{"compound": "Tl7Sn3", "space_group": "C2/m", "method": "HSEsol", "calculated band gap [eV]": 0.0}
{"compound": "MgAgI3", "space_group": "R-3", "method": "HSE", "calculated smallest direct gap [eV]": 3.828}
{"compound": "CsRbK2Au2Sb2", "space_group": "Pm", "system": "-1.5% biaxial strain parallel to (001)", "method": "PET-MAD-S 1.6 (machine-learned potential)", "energy relative to the unstrained cell [meV/atom]": 1.115, "mean in-plane stress, positive in tension [GPa]": -0.282}
{"compound": "TiWAu", "space_group": "P-3m1", "method": "PET-OMAD-S (machine-learned potential)", "bulk modulus [GPa]": 191}
{"compound": "hafnium(IV) nitride", "space_group": "C2/m", "system": "-0.75% biaxial strain parallel to (001)", "method": "r²SCAN", "remark": "doubtful", "static permittivity": 40, "lab value": "Hf3N4 (amorphous): static permittivity = 30 (film, grown by atomic layer deposition)"}
{"compound": "Pb6S3SeTe2", "space_group": "C2/m", "method": "PET-OMat-S (machine-learned potential)", "shear modulus (Hill average) [GPa]": 21.80, "Young's modulus (Hill average) [GPa]": 56.51, "Poisson's ratio (Hill average)": 0.296, "longitudinal speed of sound in a polycrystal [km/s]": 3.133, "transverse speed of sound in a polycrystal [km/s]": 1.685, "elastic Debye temperature [K]": 179.9}
{"compound": "NiAu5Pd2", "space_group": "C222", "method": "EAM (force field)", "volume [Å³ per atom]": 16}
{"compound": "Zr5Al2", "space_group": "C2/m", "system": "at 6 GPa", "method": "EAM (force field)", "volume [Å³ per atom]": 21}
{"compound": "hexagonal-diamond germanium", "system": "sheared by +4.5% between the [0001] and [11-20] axes", "method": "Tersoff (force field)", "lowest optical phonon at the zone centre (negative if imaginary) [cm⁻¹]": 107.5}
{"compound": "lithium hexafluorotantalate", "space_group": "C2/m", "method": "PBEsol+U", "remark": "doubtful", "hole mass (harmonic mean over directions) [m_e]": 3.932}
{"compound": "cadmium orthosilicate", "space_group": "I4/mmm", "method": "r²SCAN", "volume [Å³ per atom]": 10}
{"compound": "Sc3AlN4", "space_group": "Pm-3m", "system": "+1.5% biaxial strain parallel to (001)", "method": "HSE", "calculated smallest direct gap [eV]": 1.431, "energy relative to the unstrained cell [meV/atom]": 6.391, "mean in-plane stress, positive in tension [GPa]": 6.347}
{"compound": "boron arsenide", "space_group": "R-3m", "method": "GGA-PBEsol", "remark": "without LO-TO splitting", "top optical phonon [cm⁻¹]": 856, "lab value": "BAs (zinc blende, F-43m): highest zone-centre phonon = 697.7 cm⁻¹ (single crystal, Raman spectroscopy)"}
{"compound": "Pd2Ge", "space_group": "P4/nmm", "method": "GGA-PBEsol", "volume [Å³ per atom]": 15}
{"compound": "Mg3Zn2HgS6", "space_group": "P3m1", "method": "optB86b-vdW", "calculated smallest direct gap [eV]": 1.202}
{"compound": "full-Heusler TaFe2Al", "space_group": "Fm-3m", "system": "at 16 GPa", "method": "HSE", "calculated smallest direct gap [eV]": 1.737}
{"compound": "LuSBr", "space_group": "Pmmn", "method": "r²SCAN+rVV10", "volume [Å³ per atom]": 28}
{"compound": "Au5Li", "space_group": "P4/mmm", "method": "r²SCAN+rVV10", "energy of formation [eV per atom]": -0.2}
{"compound": "Na2LiInBrCl5", "space_group": "P1", "method": "GGA-PBEsol", "static permittivity": 7}
{"compound": "Cs2HfCl4Br2", "space_group": "C2/m", "system": "+3% biaxial strain parallel to (100)", "method": "r²SCAN", "lowest optical phonon at the zone centre (negative if imaginary) [cm⁻¹]": 31.97, "mean electronic relative permittivity": 2.850, "long-wavelength refractive index (mean over directions)": 1.688}
{"compound": "InSbS3", "space_group": "C2/m", "system": "+0.5% biaxial strain parallel to (100)", "method": "HSE06+D3(BJ)", "volume [Å³ per atom]": 23}
{"compound": "PdGe", "space_group": "P213", "system": "at 10 GPa", "method": "HSE", "remark": "without LO-TO splitting", "top optical phonon [cm⁻¹]": 207}
{"compound": "Au3InSb2", "space_group": "I4/mmm", "system": "sheared by +3.6% between the [100] and [001] axes", "method": "HSE", "calculated band gap [eV]": 0.0}
{"compound": "NaAg4Cl5", "space_group": "I4/mmm", "system": "under uniaxial strain of +1.5% in the [001] direction", "method": "GGA-PBEsol", "remark": "without LO-TO splitting", "top optical phonon [cm⁻¹]": 210}
{"compound": "PdAu7", "space_group": "Fm-3m", "method": "HSE", "density of states within about 0.2 eV of the Fermi level [states/eV per atom]": 0.223, "shear modulus (Hill average) [GPa]": 20.28, "Young's modulus (Hill average) [GPa]": 58.19, "elastic constant C11 [GPa]": 164.4, "elastic constant C12 [GPa]": 139.6, "elastic constant C44 [GPa]": 28.18}
{"compound": "MgCdSn2P2As2", "space_group": "P1", "system": "under uniaxial strain of -1.5% in the [100] direction", "method": "PET-OMat-S (machine-learned potential)", "volume [Å³ per atom]": 27}
{"compound": "Hg2SiSeS3", "space_group": "P1", "method": "r²SCAN", "static permittivity": 16}
{"compound": "rock-salt indium monoselenide", "space_group": "Fm-3m", "system": "+0.75% biaxial strain parallel to (001)", "method": "vdW-DF3-opt2", "density of states within about 0.2 eV of the Fermi level [states/eV per atom]": 0.508, "mean Fermi velocity [10⁵ m/s]": 8.193}
{"compound": "In2GaAl2As5", "space_group": "I-4m2", "method": "r²SCAN", "mean electron mass [electron masses]": 0.07}
{"compound": "YHI2", "space_group": "P63/mmc", "method": "rVV10", "mean electron mass [electron masses]": 0.73}
{"compound": "Cu2CdSnTe4", "space_group": "I-42m", "system": "+2.25% uniaxial strain along [100]", "method": "GGA-PBEsol", "lowest optical phonon at the zone centre (negative if imaginary) [cm⁻¹]": 41.55}
{"compound": "NiAu3", "space_group": "P63/mmc", "method": "PET-OMat-S (machine-learned potential)", "energy of formation [eV per atom]": 0.1}